HSE06 predicts that 1T-Gd₂CCl₂ has a computed bandgap of 1.45 eV. As measured, Gd2CCl2 (P-3m1) has a band gap of 0.39 eV (layered trigonal MXene-type, powder, UV-vis-NIR diffuse reflectance).